DFT results

Formula	Symmetry	System	Theory	Remark	Work function Φ [eV]	observed
NbW<sub>2</sub>S<sub>4</sub>Te<sub>2</sub>	Cm	2D sheet, 2-layer	rev-vdW-DF2	-	5.43	-
ordered Ba<sub>0.5</sub>Sr<sub>1.5</sub>Cu (110) surface	C2/m	4.2 Å thick	r²SCAN	-	2.47	-
ordered SrMg<sub>0.5</sub>Zn<sub>0.5</sub> (11-20) surface	R3m	7.1 Å thick	r²SCAN+SOC	-	2.92	-
ordered CdSe<sub>0.5</sub>Te<sub>0.5</sub> (100) surface	P4/nmm	6.2 Å thick	GGA-PBEsol	-	4.87	-
Cu<sub>2</sub>ZrTe<sub>3</sub> (001) surface	C2/m	21.4 Å thick	BEEF-vdW	-	4.44	-
WP<sub>2</sub> (110) surface	C2/m	8.7 Å thick	SCAN+rVV10	-	5.02	-
4Ha-TaSe<sub>2</sub>	-	2D sheet, 2-layer	rev-vdW-DF2	-	5.67	TaSe2 (P63/mmc): work function = 5.5 eV (film, 4 layers, in-situ ultraviolet photoemission)
FeZn (110) surface	P4/mmm	10.7 Å thick	r²SCAN	-	4.36	-
RhPd<sub>8</sub> (110) surface	I4/mmm	17.4 Å thick	r²SCAN	-	5.03	-
Sr2Au2Bi	Cmmm	(110) surface, 4.5 Å film	HSE06	doubtful	3.19	-
Fe<sub>2</sub>CoNi<sub>3</sub> (10-10) surface	P-3m1	8.5 Å thick	LDA	-	4.97	-
CaMgIn (100) surface	Pnma	7.7 Å thick	SCAN+rVV10	-	3.13	-